DFT results

* ZrNb2C2 [R-3m]: HSE06 computed band gap 0.0 eV
* Au2HgSiTe4 [I-42m]: HSE06 computed band gap 0.0 eV
* In2GaAlAs4 [P-4m2]: SCAN0 computed band gap 1.9 eV
* Ba5Bi2OSe [P4/mmm]: SCAN0 computed band gap 1.8 eV
* Cd4S3Te [P-4m2]: HSE06 computed band gap 1.4 eV
* ordered InTe0.5Se0.5 [P-6m2]: r²SCAN+D3(BJ) computed band gap 0.4 eV
* MgZrIrNi [F-43m]: rSCAN computed band gap 0.0 eV
* NiZnSi [Pmmm]: PBEsol computed band gap 0.0 eV
* Ti2FeIr2NiAl2 [P-4m2]: PBEsol+DMFT computed band gap 0.0 eV
* Al2Ga2SbAs3 [Pmm2]: DD-RSH-CAM computed band gap 1.2 eV
* rhombohedral alite (C3S), -3.6% equibiaxial strain in (10-10), other strain components zero: TASK computed band gap 5.5 eV
* BaAl2O4 (barium aluminum oxide) [Ama2], +2% (001) biaxial strain: r2SCAN computed band gap 4.5 eV; vs lab value: BaAl2O4 (P63): optical gap = 6.5 eV (roughly, at 10 K, by ultraviolet excitation spectroscopy, on a powder)
* Cs2K2ZnSb2 [R-3m]: HSE06 computed band gap 1.4 eV
* PbZn3S4 [P-43m]: HISS+SOC computed band gap 1.8 eV
* Ba4As2HBr [R-3m]: DSH computed band gap 2.5 eV
* SrPtH4 [Immm], keeping the CaPtH4 lattice: HSE06 computed band gap 2.0 eV